Calculated properties

1. Ru2Ir3Zn intermetallic (P4/mmm): vdW-DF3-opt1 density of states within about 0.2 eV of the Fermi level 0.730 states/eV per atom
2. Mg3Bi2 intermetallic (R-3c), (0001) facet, film thickness 8.6 Å: HSE06 hybrid DFT (remark: doubtful: it includes the strain energy of another functional's geometry) surface energy 0.44 J/m2
3. ZrTiCu intermetallic (P4/nmm): r2SCAN+rVV10 formation energy -0.12 eV/atom
4. WMoS2Se2 (C2/m), free-standing 2D crystal, 1-layer slab: HSE06+D3 (remark: doubtful) ionization energy 5.58 eV
5. LiMg2Ni3H9 (lithium magnesium nickel hydride) (P-3m1): mBEEF (remark: doubtful: it includes the strain energy of another functional's geometry) formation energy -0.18 eV/atom
6. Mn2Pd4InSn (R-3m), neutral Sn-on-Pd antisite (next to 1 In, 4 Mn and 3 Sn), 32-atom cell, from the pure elements: HSE06 hybrid DFT (remark: doubtful: it includes the strain energy of another functional's geometry) formation energy 3.14 eV
7. Mg2MnIBr5 (Cm): DFT-LDA (remark: doubtful: it includes the strain energy of another functional's geometry) formation energy -1.41 eV/atom
8. HfZrNi4Cu6 intermetallic (Immm): r2SCAN meta-GGA density of states within about 0.4 eV of the Fermi level 0.554 states/eV per atom, energy of mixing from ZrNi2Cu3 and HfNi2Cu3 in the P6/mmm structure -0.070 meV/atom
9. CuClI (C2/m), sheet, 1 layer: r2SCAN+D3(BJ) cleavage energy 0.28 J/m2
10. Pd5Au2Al (I4/mmm), neutral Al vacancy, 32-atom cell, from the pure elements: PET-OMat-S (machine-learned potential) formation energy 3.83 eV
11. Ti5Sb3 (titanium antimonide) (I4/mcm): r2SCAN+rVV10 volume 18.5 Å³/atom; vs measured: Ti5Sb3 (Pnma): volume 19.00 Å³/atom (diffraction)
12. BaSrTe2 (barium strontium telluride) (P4/mmm), (110) facet, film thickness 6.8 Å: r2SCAN meta-GGA electron affinity 2.28 eV
13. NiAs-type NiPo: HSE06 hybrid DFT density of states within about 0.2 eV of the Fermi level 0.431 states/eV per atom, mean Fermi velocity 7.218 10⁵ m/s
14. UO2F2, S substituting for F in a sheet, 1 in 14: HSE06 hybrid DFT (remark: doubtful) calculated widest gap near the Fermi level 2.288 eV
15. Ga2Al4N3As3 (P3m1), Si substituting for As (next to 1 Al and 3 Ga), 1 of 9 replaced: GGA-PBEsol substitution energy 0.60 eV
16. ScRuGa5 intermetallic (P4/mmm), neutral O interstitial, 28-atom host supercell: GGA-PBEsol density of states within about 0.4 eV of the Fermi level 0.361 states/eV per atom
17. Zn4STe3 (Cm): LC-ωPBE median energy of the optical transitions 10.34 eV
18. Ni3Zn4 intermetallic (P6_3/m), neutral C interstitial, 28-atom host supercell: HSE06 hybrid DFT density of states within about 0.4 eV of the Fermi level 0.295 states/eV per atom
19. Sr2CoPdN (P4/mmm), Hf substituting for Sr, 1 in 12: DFT-LDA density of states within about 0.4 eV of the Fermi level 0.510 states/eV per atom
20. La6Ir2CoAu (R3): DFT-LDA density of states within about 0.4 eV of the Fermi level 0.812 states/eV per atom
21. MnFe4B2P (Fmmm), Cl substituting for P, 1 of 4 replaced: r2SCAN meta-GGA (remark: doubtful) substitution energy 3.75 eV
22. 6R-TaSe2 (R3m), Pd substituting for Ta (site 2 of 2), 1 in 8: rVV10 density of states within about 0.4 eV of the Fermi level 0.394 states/eV per atom
23. MnAu4Ag intermetallic (P4/mmm), Ni substituting for Mn, 1 of 4 replaced: AM05 (remark: not the ground state) density of states within about 0.4 eV of the Fermi level 0.392 states/eV per atom, spin polarisation near the Fermi level -25.35 %, net spin moment of the cell 13.03 μB, largest spin moment on one atom 4.003 μB
24. (110) monoclinic ZrO2 surface (P2_1/c), film thickness 3.6 Å: r2SCAN meta-GGA ionization energy 6.71 eV